| Crystal | Symmetry | System | Theory | Remark | Result | measured |
|---|---|---|---|---|---|---|
| Sn2Ag3Li3 | Pmm2 | biaxial ε∥ = -1%, (001) plane | PET-OMAD-S (machine-learned potential) | - | average volume per atom 17.1 A^3/atom | - |
| InGa2As2Bi | P3m1 | - | PET-OMat-S (machine-learned potential) | - | E_f -0.09 eV per atom | - |
| LaSi2TaO8 | I-4m2 | - | SevenNet-0 (machine-learned potential) | without LO-TO splitting | highest-frequency Γ mode without LO–TO splitting 1016 cm^-1 | - |
| Ga7AlAs8 | P3m1 | - | DFT (PBEsol) | - | E_f -0.32 eV per atom | - |
| VLi2P2O8 | Cc | - | DFT (r2SCAN) | - | largest atomic spin magnetic moment 1.020 μ_B | - |
| MgCd2ZnO4 | P3m1 | -1% biaxial strain in the (11-20) plane | DFT (PBE) | - | average volume per atom 14.5 A^3/atom | - |
| Mg2SnGeN4 | Pc | +2% biaxial strain in the (001) plane | mBJ | - | orientationally averaged effective hole mass (harmonic average) 0.779 m₀ | - |
| cuprite (Cu2O) | - | - | DFT (PBEsol) | - | computed E_gap 0.59 eV | band gap = 2.16 eV |
| CrNb2Ta2N5 | C2/m | - | SevenNet-l3i5 (machine-learned potential) | - | lowest zone-center optical phonon frequency (negative if imaginary) 35.93 cm^-1 | - |
| ordered Na3Ga0.5Al0.5F6 | R-3m | at the lattice parameters of Ag6GaAlF12 | DFT (PBE) | - | computed min. direct gap 5.201 eV | - |
| BC8 Si | - | biaxial ε∥ = +1.5%, (001) plane | EDIP (force field) | without LO-TO splitting | highest-frequency Γ mode without LO–TO splitting 561 cm^-1 | unstrained Si (Fd-3m): highest zone-centre phonon = 520.9 cm⁻¹ (Raman) |
| NaCl-type LiH | - | uniaxial ε_[111] = +1.6%, ε⊥ = 0 | DFT (PBEsol) | - | lowest zone-center optical phonon frequency (negative if imaginary) 611.6 cm^-1; orientationally averaged electronic relative permittivity εr,∞ 4.683; n∞ (orientational average) 2.164; extraordinary minus ordinary refractive index 0.000 | unstrained LiH (Fm-3m): refractive index = 1.9847 (at 589.2 nm, 298 K, prism refraction); unstrained LiH (NaCl type, Fm-3m): electronic permittivity = 3.6 (infrared reflectivity oscillator fit) |
| TaS | P63/mmc | - | DFT (r2SCAN) | - | density 11.53 g/cc; average distance from each atom to its closest neighbor 2.516 angstrom; lattice constant a 3.249 angstrom; lattice parameter c 6.708 angstrom; mean distance between the tantalum site and the 6 closest atoms 2.516 angstrom | TaS (phase not stated): density = 9.2 g/cm³ |
| tetragonal BiOI | P4/nmm | - | DFT (PBE) | - | computed E_gap 1.60 eV | band gap = 1.7 eV (tetragonal) |
| Zr3Si3P8 | P-6 | pressurized to 15 GPa | DFT (PBEsol) | - | electronic density of states near the Fermi level (within about 0.4 eV) 0.441 states/eV per atom | - |
| ordered Mg0.4Zn0.6O | R3m | - | LAK | doubtful: it includes the strain energy of another functional's geometry | E_f -2.24 eV per atom | - |